KTlO2 (R-3m) was studied in HSE06, where its calculated bandgap equals 2.1 eV.
Experiment gives Ti3Sb (Pm-3n) a band gap of 0 eV (a metal, no gap). cubic Ti₃Sb (Pm-3n) was studied in PBE, where its calculated bandgap equals 0.0 eV.
Within r2SCAN+rVV10, orthorhombic Te₂S₃ (Pnma) is found to have a calculated bandgap of 0.3 eV.
Within HSE06 with spin-orbit coupling, ScMgGa (F-43m) is found to have a calculated bandgap of 0.2 eV.
Within DD-r2SCANH with spin-orbit coupling, Ba3Cu2Ge7S18 (P1) is found to have a calculated bandgap of 2.5 eV.
Within r2SCAN+rVV10, RbAgCdSe2 (I-4m2) is found to have a calculated bandgap of 1.1 eV.
monoclinic Tl₃TmTe₆ (C2/m) was studied in HSE06 (remark: 4f levels left out), where its calculated bandgap equals 0.0 eV.
rhombohedral LiMgF₃ (R3c) was studied in r2SCAN0, where its calculated bandgap equals 11.6 eV.